{"formula": "LuIn", "sg": "P4/mmm", "xc": "PBE", "average volume per atom [Å3/atom]": 25.2}
{"formula": "V2Au6AlC", "sg": "P2/m", "xc": "r2SCAN", "average volume per atom [Å3/atom]": 15.3}
{"formula": "ordered Mg₀.₈Zn₀.₂O", "sg": "C2/m", "xc": "r2SCAN", "average volume per atom [Å3/atom]": 9.4}
{"formula": "Y3Te4F", "sg": "C2/m", "xc": "r2SCAN+rVV10", "average volume per atom [Å3/atom]": 33.7}
{"formula": "wurtzite AlP", "sg": "P63mc", "xc": "r2SCAN", "average volume per atom [Å3/atom]": 20.6}
{"formula": "SrBNCl₂", "sg": "P3m1", "xc": "r2SCAN+rVV10", "average volume per atom [Å3/atom]": 21.8}
{"formula": "iron monoaluminide (FeAl)", "sg": "P4/mmm", "measured": "FeAl (Pm-3m): volume 12.32 Å³/atom (diffraction)", "xc": "r2SCAN", "average volume per atom [Å3/atom]": 12.6}
{"formula": "HfGe₂N₄", "sg": "P3̄m1", "xc": "r2SCAN+rVV10", "average volume per atom [Å3/atom]": 11.9}
{"formula": "ZnAl8As9", "sg": "I-4m2", "xc": "r2SCAN", "average volume per atom [Å3/atom]": 22.8}
{"formula": "HgZn", "sg": "R-3m", "xc": "r2SCAN+rVV10", "average volume per atom [Å3/atom]": 19.1}
{"formula": "CsAlTiO4", "sg": "F-43m", "xc": "r2SCAN", "average volume per atom [Å3/atom]": 19.7}
{"formula": "PaAsO", "sg": "P4/nmm", "xc": "r2SCAN", "average volume per atom [Å3/atom]": 17.2}
{"formula": "lithium strontium hexafluoroaluminate (LiSAF)", "xc": "r2SCAN", "average volume per atom [Å3/atom]": 12.7}
{"formula": "PrRu₂B₂", "sg": "Fddd", "xc": "r2SCAN", "average volume per atom [Å3/atom]": 14.9}
{"formula": "TiNb₇B₈S₈", "sg": "P3m1", "xc": "r2SCAN", "average volume per atom [Å3/atom]": 14.1}
{"formula": "BaY₂BeO₅", "sg": "I4/mcm", "xc": "r2SCAN", "average volume per atom [Å3/atom]": 12.4}
{"formula": "IrSnSb", "sg": "P2/m", "xc": "r2SCAN", "average volume per atom [Å3/atom]": 22.9}
{"formula": "TaVO₅", "sg": "P4/n", "measured": "TaVO5 (Pnma): volume 16.19 Å³/atom (diffraction)", "xc": "r2SCAN", "average volume per atom [Å3/atom]": 13.0}
{"formula": "PaCo3", "sg": "Pm-3m", "xc": "r2SCAN", "average volume per atom [Å3/atom]": 13.6}
{"formula": "YAgS₂", "sg": "Pnma", "xc": "r2SCAN+rVV10", "average volume per atom [Å3/atom]": 22.4}
{"formula": "fcc lanthanum metal", "measured": "volume 37.03 Å³/atom (diffraction)", "xc": "PBE", "average volume per atom [Å3/atom]": 36.9}
{"formula": "YOs₂SiC", "sg": "Cmcm", "xc": "r2SCAN", "average volume per atom [Å3/atom]": 15.2}
{"formula": "zinc orthogermanate (Zn₂GeO₄)", "sg": "I4̄2d", "measured": "Zn2GeO4 (R-3): volume 13.41 Å³/atom (diffraction)", "xc": "r2SCAN", "average volume per atom [Å3/atom]": 12.0}
{"formula": "LuRhBi", "sg": "F4̄3m", "xc": "r2SCAN+rVV10", "average volume per atom [Å3/atom]": 23.1}
{"formula": "AcIr3Cu2", "sg": "P6/mmm", "xc": "PBE", "average volume per atom [Å3/atom]": 17.5}
{"formula": "LaIr₃B₂", "sg": "C2/m", "measured": "LaIr3B2 (P6/mmm): volume 13.82 Å³/atom (diffraction)", "xc": "r2SCAN", "average volume per atom [Å3/atom]": 14.9}
{"formula": "K2LuYO4", "sg": "P2/m", "xc": "LDA", "average volume per atom [Å3/atom]": 14.8}
{"formula": "SmNi₄Ge", "sg": "Cmmm", "xc": "r2SCAN", "average volume per atom [Å3/atom]": 14.0}
{"formula": "TiTa₂O₇", "sg": "I4̄m2", "xc": "r2SCAN", "average volume per atom [Å3/atom]": 13.1}
{"formula": "yttrium monoaluminate (YAlO₃)", "sg": "R3̄c", "measured": "YAlO3 (P63/mmc): volume 12.34 Å³/atom (diffraction)", "xc": "r2SCAN", "average volume per atom [Å3/atom]": 10.1}
{"formula": "LiCa₃SbO₆", "sg": "R3̄c", "xc": "r2SCAN", "average volume per atom [Å3/atom]": 12.5}
{"formula": "Ac₂SbO₂", "sg": "Cmce", "xc": "r2SCAN", "average volume per atom [Å3/atom]": 26.0}